1. orthorhombic ZrMoIr$_2$Si$_2$ [Pmc2$_1$], at 2 gigapascals: GGA-PBEsol mean density of states in a window of roughly ±0.4 eV centred on E$_F$ 0.492 states/eV per atom
2. C15b HfNi$_5$, ε = +3% along [110], all other strain components zero: GGA-PBE nearest-neighbor distance averaged over all atoms 2.492 Å, min. Ni–1NN distance 2.351 Å, largest Ni–ligand distance in the first coordination shell 2.947 Å
3. IrCo2 [P3m1], -0.5% uniaxial strain along [1-100]: MACE-MPA-0 (machine-learned potential) ΔE vs. the undeformed cell 0.391 meV atom⁻¹, uniaxial stress σ (positive in tension) -2.029 GPa
4. tetragonal YNbO$_4$ [P$\bar{4}$m2]: HSE calculated E$_g$ 3.1 eV; vs experiment: YNbO4 (C2/c): band gap 4.4 eV (transmittance)
5. rhombohedral Zn$_3$HgSe$_4$ [R3m]: Stillinger-Weber (force field) volume per atom 24 Å³/atom
6. Cd3SSeTe [P3m1]: r²SCAN ΔH$_f$ -0.7 eV/atom
7. θ-Al2O3 [C2/m], +3% biaxial strain in the (001) plane, other dimensions held: PET-OMAD-S+D3(BJ) (machine-learned potential) (remark: without LO-TO splitting) highest optical phonon frequency at Γ 789 cm^-1; vs experiment: unstrained Al2O3 (corundum, R-3c): highest zone-centre phonon 751 cm⁻¹ (ceramic, Raman backscattering)
8. stannite Cu2HgGeS4 [I-42m]: GGA-PBEsol volume per atom 20 Å³/atom; vs experiment: volume 19.84 Å³/atom (diffraction)
9. Nowotny–Juza LiZnP: GGA-PBE (remark: without LO-TO splitting) highest optical phonon frequency at Γ 361 cm^-1; vs experiment: highest zone-centre phonon 363 cm⁻¹ (Raman scattering)
10. eulytite (Bi$_4$Si$_3$O$_{12}$): GGA-PBE ΔH$_f$ -2.0 eV/atom
11. trigonal MoVS$_2$Se$_2$ [P3m1], +2.4% isotropic strain within the (0001) plane: r²SCAN+rVV10 largest atomic spin magnetic moment 1.076 Bohr magnetons
12. trigonal CoCuSbP [P3m1], +2% isotropic strain within the (11$\bar{2}$0) plane: SevenNet-0 (machine-learned potential) ΔE vs. the undeformed cell 4.574 meV atom⁻¹, average in-plane stress (σ$_{xx}$ + σ$_{yy}$)/2 (tensile > 0) 2.169 GPa